Simulation summary

Compound, Symmetry, System, Theory, Remark, Result, experiment
monoclinic BaSnS₂, Pm, -, AM05, -, volume per atom 27.5 A^3/atom, BaSnS2 (P21/c): volume 28.57 Å³/atom (diffraction)
Heusler HfRu₂Sn, -, -, PBEsol, -, density of states within about 0.2 eV of the Fermi energy 0.114 states/eV per atom, -
monoclinic KNaTeBr₂Cl₄, C2, -, r2SCAN+D3(BJ)-ATM, -, calculated E_gap 2.94 eV, -
Ag2Cu, I4/mcm, -, vdW-DF-C09, -, calculated E_gap 0.00 eV, -
RbKTl2BrCl3, Pm, -, PBEsol, -, ε∞ (isotropic average) 3.312; n∞ (orientational average) 1.820, -
orthorhombic MnAu₂, Immm, -, OFR2, -, heat of formation -0.16 eV/atom, -
tetragonal AgAcPH, P4/nmm, under +3.6% shear between [100] and [001], HSE06, -, calculated min. direct gap 0.619 eV, -
rhombohedral gallia, R3m, -, PBEsol on HSE06 bands with spin–orbit coupling, -, "directionally averaged electron mobility at room temperature 211.2 cm²/Vs; μe,ab (300 K) 220.7 cm²/Vs; electron mobility along the c axis at room temperature 192.3 cm²/Vs; 300 K electron mobility averaged within the strain plane 220.7 cm²/Vs; electron mobility perpendicular to the strained plane at room temperature 192.3 cm²/Vs", "Ga2O3 (β, C2/m): electron mobility 184 cm²/(V s), electron mobility 80 cm²/(V s) (single crystal, 1e+18 carriers per cm³, 298 K, Hall mobility, undoped, Verneuil-grown)"
cubic Na₂PdH₆, Fm3̄m, [001] axis strained uniaxially by +2%, MS0, -, volume per atom 10.6 A^3/atom, -
In4AlAs4Sb, R3m, -, PBEsol, -, volume per atom 28.4 A^3/atom, -
orthorhombic CaPbHf₂O₆, Imm2, -, MS2, -, calculated E_gap 3.41 eV, -
tetragonal AgAlSiSe₄, I4̄, -, HSE06, without LO-TO splitting, top zone-centre optical mode 423 cm⁻¹, -
orthorhombic ScInZr₂O₄, Cmmm, -, r2SCAN, -, density of states within about 0.2 eV of the Fermi energy 0.377 states/eV per atom, -
rhombohedral MgBi₂HfO₆, R3, under +4.5% shear between [112̄0] and [0001], HSE06, -, calculated min. direct gap 4.456 eV; strain-induced change in total energy 2.602 meV/atom; τ_shear 1.210 GPa, -
Cu2In, Fd-3m, -, MS-PBEl, -, calculated E_gap 0.00 eV, -
Hf2CGe, R3m, -, LDA, -, heat of formation -0.89 eV/atom, -